Calculated properties

In the lab, SnTe (Fm-3m) shows a volume of 31.11 Å³/atom (diffraction). Within LAK, rock-salt SnTe [Fm-3m] is found to have an atomic volume of 34.9 Å³/atom.